Simulation summary

Measurements on VB2 (P6/mmm) find a volume of 7.93 Å³/atom (295 K, diffraction). We ran revTPSS on AlB2-type VB2 (P6/mmm) and found that its V/N is 7.7 A^3/atom.
We ran vdW-DF3-opt2 on beta-PdH and found that its elastic stiffness constant C33 is 215 GPa, its elastic stiffness constant C44 is 60.1 GPa and its elastic stiffness constant C66 is 60.1 GPa.